With r2SCAN meta-GGA, we obtain for the (10-1) face of BaPdTl in C2/m a surface energy σ of 0.42 J/m².

With HSE06 hybrid DFT, we obtain for KCaBi in Pnma a theoretical Eg (direct) of 1.42 eV.

Calculations on the H_i defect in Mg2OsH6 in Fm-3m with the study of a defect (r2SCAN, against HSE06's band edges) yield a defect formation energy E_f (EF at midgap, most favorable chemical potentials) of 0.92 eV.

Calculations on the (001) face of Eu2Co2SiN in Immm with RPBE yield a H adsorption energy (RPBE) of -0.45 eV, a N adsorption energy (RPBE) of 0.24 eV and a difference in energy of adsorption (H minus N) at the GGA-RPBE level of -0.69 eV.

With r2SCAN meta-GGA, we obtain for Gd6N in P-31m a crystal density of 7.75 g cm⁻³, an E_hull (compound itself excluded from the hull) of 8 meV/atom, a cohesion energy of 4.63 eV atom⁻¹ and a total density of states (TDOS) at EF of 0.32 per eV per atom.

With r2SCAN+D4, we obtain for kyawthuite (bismuth antimonate) a formation energy per atom of -1.58 eV atom⁻¹.

With our DFT code (PBEsol), we obtain for Si: silicon with 2 B added and 4 Si removed, in charge state −1, structure 203e9a a total energy change from the initial state of -3.14 eV.

Calculations on reidite (ZrSiO4) in I41/a with r2SCAN meta-GGA yield a net magnetic moment μ of 0.00 Bohr magnetons per atom.

With VASP (PBEsol), we obtain for GaP, doped with 10^19.3 cm⁻³ Be, grown at 1000 °C with anion share 0.5 and 10^−1 bar of hydrogen, annealed at 475 °C a log10 of the hole concentration in cm⁻³ of 19.30 and a chemical-potential supersaturation of -0.600 eV.

Calculations on NaLiPtSn in F-43m with r2SCAN meta-GGA yield a volume of 17.6 Å³ per atom.

With r2SCAN meta-GGA, we obtain for Bi(IO3)2Cl in P-3 an electron effective mass m* of 0.88 m0.

With HSE06+D3, we obtain for Bi2Zn5Si4F36 in P-3 a theoretical Eg (direct) of 4.87 eV, a crystal density of 4.50 g cm⁻³ and an E_hull (compound itself excluded from the hull) of 2 meV/atom.

Calculations on NaBaPtSb in F-43m with r2SCAN meta-GGA yield a volume of 24.6 Å³ per atom.

Calculations on BeCN2 in Cmc21 with HSE06 hybrid DFT yield a theoretical Eg (direct) of 3.37 eV.

With r2SCAN meta-GGA, we obtain for YZrSi2 in P21/m a crystal density of 5.02 g cm⁻³, a cohesion energy of 5.67 eV atom⁻¹ and a total density of states (TDOS) at EF of 0.365 per eV per atom.

Experimentally, NiP (Pbca) has a volume of 12.72 Å³/atom (diffraction). Calculations on nickel monophosphide (NiP) in P63/mmc with r2SCAN meta-GGA yield a volume of 12.3 Å³ per atom.